Calculations on rock-salt CdS [Fm-3m] with TPSS yield a volume of 20.6 Å³/atom. When CdS (F-43m) is measured, the volume is 24.81 Å³/atom (diffraction).
Calculations on cubic Ag2O [Pn-3m] with DFT (r2SCAN) yield a lowest optical phonon at the zone centre (negative if imaginary) of 44.97 cm⁻¹.
Calculations on PbSiGe6 [Amm2] ([010] axis strained uniaxially by +1.6%) with PBEsol+D3 yield a volume of 24.5 Å³/atom.
With GLLB-SC, we obtain for a two-dimensional crystal of BiSb3Te6 a hole mass (harmonic mean over directions) of 0.636 m_e.
With DFT (r2SCAN), we obtain for HfW [P4/mmm] a calculated band gap of 0.00 eV.
Calculations on LuAl2BO6 [R32] with DFT (PBEsol) yield a mean electron effective mass of 0.43 m_e.
Calculations on In4PAs3 [I-42m] with GFN1-xTB (tight binding) yield a volume of 27.7 Å³/atom.
Calculations on rock-salt ZrN [Fm-3m] with DFT (PBEsol) yield a lattice constant a of 4.544 Å, a density of 7.449 g/cm³ and a mean distance to the nearest neighbour of 2.272 Å. When it is measured, a = 4.567 Å (NaCl type) and the density is 7.349 g/cm³ (NaCl type, X-ray density).